First-principles data

compound; symmetry; system; method; volume [Å³ per atom]; expt.
Tb3Dy2S6; C2/m, monoclinic; -; DFT (r2SCAN); 22.8; -
Cs2NbSCl5; I4mm; -; r2SCAN+rVV10; 29.7; -
CoNi2Bi2S2; C2/m, monoclinic; -; DFT (r2SCAN); 18.3; -
Y2Fe17C2; C2/m; -; DFT (r2SCAN); 12.8; -
LiMg2InTe4; I-42m, tetragonal; -; hybrid DFT (HSE06); 33.7; -
CdZnPb2Sb4; I-4, tetragonal; -; r2SCAN+rVV10; 34.2; -
MgSe2O5; Pbcn, orthorhombic; -; DFT (r2SCAN); 13.4; -
Ba7MgMn4Fe4O24; Cm, monoclinic; -; DFT (r2SCAN); 12.4; -
SrAg4Al6; P-6m2, hexagonal; -; DFT (r2SCAN); 18.8; -
Co2VAl; Fm-3m, cubic; -; DFT (r2SCAN); 11.7; -
ZrGe2O6; P42/mnm, tetragonal; nonmagnetic calculation; DFT (r2SCAN); 10.5; -
Ba12Sr4ZrTi15O48; R3m; -; r2SCANh; 12.8; -
Ti5Al2C3; R-3m; -; DFT (r2SCAN); 13.1; -
ZrGaAl2; I4/mmm, tetragonal; -; DFT (r2SCAN); 17.4; -
Cu2Sn; P4/nmm; -; r2SCAN+rVV10; 15.5; -
LaMo6Se4S4; P1, triclinic; -; r2SCAN+rVV10; 19.8; -
PtIn31Sb32; P-43m, cubic; -; r2SCAN+rVV10; 34.4; -
Ca3V2O8; C2/m, monoclinic; -; r2SCAN+U; 12.9; -
CuInO3; R3m, rhombohedral; -; DFT (r2SCAN); 11.3; -
AlCrO3; R-3, rhombohedral; -; DFT (r2SCAN); 9.1; -
CuNb2CS2; P3m1, trigonal; -; DFT-PBEsol; 14.3; -
Ca7CoNb8F48; P-1; -; DFT (r2SCAN); 17.2; -
SmYFe6; R3m, rhombohedral; -; DFT (r2SCAN); 15.9; -
WAl5; P6322, hexagonal; -; DFT (r2SCAN); 15.1; -
TbH2Br; R-3m, rhombohedral; -; rev-vdW-DF2; 15.7; -
VNi12Ge3; P4/mmm, tetragonal; -; DFT (r2SCAN); 11.0; -
Mn8Si; Fmm2, orthorhombic; -; DFT (r2SCAN); 13.5; -
K2HgO2; I4/mmm; -; r2SCAN+rVV10; 20.6; volume 21.47 Å³/atom (diffraction)
KPrMo2O8; C2/c, monoclinic; -; DFT (r2SCAN); 14.3; -
α-Sr2VO4; -; -; r2SCANh; 13.2; volume 13.22 Å³/atom (diffraction)
HgTeI; C2/m, monoclinic; -; r2SCAN+rVV10; 36.8; -
Tb2AuSb4; P-4m2; -; r2SCAN+rVV10; 26.1; -